Computed values

Si in Ia-3 | DFT (LDA) | average volume per atom: 18 Å^3/atom; vs lab value: volume 18.26 Å³/atom (diffraction)
Fr2BiP2 in Fmmm | DFT (PBEsol) | average volume per atom: 41 Å^3/atom